Computed values

Calculations on Ba3Hf2O7 (barium hafnium oxide) [I4/mmm] with Boltzmann equation in r2SCAN yield a relative coherence contribution to the lattice thermal conductivity at 300 K (BTE, r2SCAN) of 9.10 %, a κL anisotropy (max/min) at 300 K from the r²SCAN phonon BTE of 1.89, a minimum principal component of κph(300 K) from the BTE at the r²SCAN level of 2.67 W/mK, a r2SCAN BTE mode-averaged phonon linewidth normalized by frequency at 300 K of 2.76 %, a lattice thermal conductivity (κxx + κyy + κzz)/3 at 300 K (r2SCAN, BTE) of 4.26 W/mK and an average lattice thermal conductivity at 300 K for a grain size of 20 nm (r2SCAN) of 2.37 W/mK.
With Boltzmann equation in r2SCAN+rVV10, we obtain for zinc-blende CdSe [F-43m] a relative coherence contribution to the lattice thermal conductivity at 300 K (BTE, r2SCAN) of 2.07 %, a κL anisotropy (max/min) at 300 K from the r²SCAN phonon BTE of 1.00, a minimum principal component of κph(300 K) from the BTE at the r²SCAN level of 7.09 W/mK, a r2SCAN BTE mode-averaged phonon linewidth normalized by frequency at 300 K of 2.57 % and a lattice thermal conductivity (κxx + κyy + κzz)/3 at 300 K (r2SCAN, BTE) of 7.09 W/mK. Experimentally, CdSe (P63mc) has a thermal conductivity of 0.063 W/(cm K), or 6.3 W/(m K) (300 K).
With Boltzmann equation in r2SCAN+rVV10, we obtain for In4AsP3 [Amm2] a relative coherence contribution to the lattice thermal conductivity at 300 K (BTE, r2SCAN) of 0.00 %, a κL anisotropy (max/min) at 300 K from the r²SCAN phonon BTE of 1.12, a minimum principal component of κph(300 K) from the BTE at the r²SCAN level of 32.59 W/mK, a r2SCAN BTE mode-averaged phonon linewidth normalized by frequency at 300 K of 0.60 % and a direction-averaged lattice thermal conductivity κL at 300 K from dispersion-corrected r2SCAN of 33.9 W/mK.
With Boltzmann equation in r2SCAN+rVV10, we obtain for Ge2Te3 [P-31m] a relative coherence contribution to the lattice thermal conductivity at 300 K (BTE, r2SCAN) of 6.20 % and a r2SCAN BTE mode-averaged phonon linewidth normalized by frequency at 300 K of 2.64 %.
With Boltzmann equation in r2SCAN, we obtain for parawollastonite (calcium metasilicate) a relative coherence contribution to the lattice thermal conductivity at 300 K (BTE, r2SCAN) of 16.95 %, a lattice thermal conductivity along the least conductive direction at 300 K (r2SCAN) of 3.37 W/mK and a r2SCAN BTE mode-averaged phonon linewidth normalized by frequency at 300 K of 1.98 %.
Calculations on HgCd2O3 (mercury cadmium oxide) [R-3m] with Boltzmann equation in r2SCAN yield a relative coherence contribution to the lattice thermal conductivity at 300 K (BTE, r2SCAN) of 4.97 %, a κL anisotropy (max/min) at 300 K from the r²SCAN phonon BTE of 1.36, a minimum principal component of κph(300 K) from the BTE at the r²SCAN level of 5.12 W/mK, a mode-averaged phonon linewidth normalized by frequency at 300 K with the r2SCAN meta-GGA of 4.4 % and an avg. lattice thermal conductivity (LTC) at 300 K with the r2SCAN meta-GGA of 5.74 W/mK.
With Boltzmann equation in r2SCAN, we obtain for CaFe2O4-type strontium yttrium oxide a relative coherence contribution to the lattice thermal conductivity at 300 K (BTE, r2SCAN) of 10.77 %, a κL anisotropy (max/min) at 300 K from the r²SCAN phonon BTE of 2.49, a minimum principal component of κph(300 K) from the BTE at the r²SCAN level of 2.87 W/mK, a mode-averaged phonon linewidth normalized by frequency at 300 K with the r2SCAN meta-GGA of 2.4 % and a lattice thermal conductivity (κxx + κyy + κzz)/3 at 300 K (r2SCAN, BTE) of 4.37 W/mK. As measured, it has a thermal conductivity of 7.6 W/(m K) (polycrystal, 99% dense, 300 K, laser flash with DSC heat capacity).
Calculations on ZnInGaO4 [R3m] with Boltzmann equation in r2SCAN yield a relative coherence contribution to the lattice thermal conductivity at 300 K (BTE, r2SCAN) of 1.00 %, a κL anisotropy (max/min) at 300 K from the r²SCAN phonon BTE of 1.51, a minimum principal component of κph(300 K) from the BTE at the r²SCAN level of 16.74 W/mK, a r2SCAN BTE mode-averaged phonon linewidth normalized by frequency at 300 K of 1.40 % and a lattice thermal conductivity (κxx + κyy + κzz)/3 at 300 K (r2SCAN, BTE) of 22.46 W/mK.
With Boltzmann equation in r2SCAN, we obtain for aluminum monoxycarbide [R-3m] a relative coherence contribution to the lattice thermal conductivity at 300 K (BTE, r2SCAN) of 2.80 %, a κL anisotropy (max/min) at 300 K from the r²SCAN phonon BTE of 1.24, a minimum principal component of κph(300 K) from the BTE at the r²SCAN level of 14.71 W/mK, a r2SCAN BTE mode-averaged phonon linewidth normalized by frequency at 300 K of 1.44 % and a lattice thermal conductivity (κxx + κyy + κzz)/3 at 300 K (r2SCAN, BTE) of 15.89 W/mK.
With Boltzmann equation in r2SCAN, we obtain for SmAsO4 [I41/a] a relative coherence contribution to the lattice thermal conductivity at 300 K (BTE, r2SCAN) of 2.44 %, a κL anisotropy (max/min) at 300 K from the r²SCAN phonon BTE of 1.40, a lattice thermal conductivity along the least conductive direction at 300 K (r2SCAN) of 7.08 W/mK, a r2SCAN BTE mode-averaged phonon linewidth normalized by frequency at 300 K of 1.13 % and a lattice thermal conductivity (κxx + κyy + κzz)/3 at 300 K (r2SCAN, BTE) of 8.96 W/mK.
Calculations on chalcopyrite zinc tin arsenide with Boltzmann equation in r2SCAN+rVV10 yield a relative coherence contribution to the lattice thermal conductivity at 300 K (BTE, r2SCAN) of 1.18 %, a κL anisotropy (max/min) at 300 K from the r²SCAN phonon BTE of 1.05, a minimum principal component of κph(300 K) from the BTE at the r²SCAN level of 17.77 W/mK, a r2SCAN BTE mode-averaged phonon linewidth normalized by frequency at 300 K of 1.13 % and a lattice thermal conductivity (κxx + κyy + κzz)/3 at 300 K (r2SCAN, BTE) of 18.08 W/mK. As measured, it has a thermal conductivity of 15 W/(m K) (chalcopyrite, 300 K).
With Boltzmann equation in r2SCAN, we obtain for pyrite-type zinc diselenide a relative coherence contribution to the lattice thermal conductivity at 300 K (BTE, r2SCAN) of 21.40 %, a κL anisotropy (max/min) at 300 K from the r²SCAN phonon BTE of 1.00, a minimum principal component of κph(300 K) from the BTE at the r²SCAN level of 1.43 W/mK, a r2SCAN BTE mode-averaged phonon linewidth normalized by frequency at 300 K of 5.68 %, a lattice thermal conductivity (κxx + κyy + κzz)/3 at 300 K (r2SCAN, BTE) of 1.43 W/mK and an average lattice thermal conductivity at 300 K for a grain size of 20 nm (r2SCAN) of 0.901 W/mK.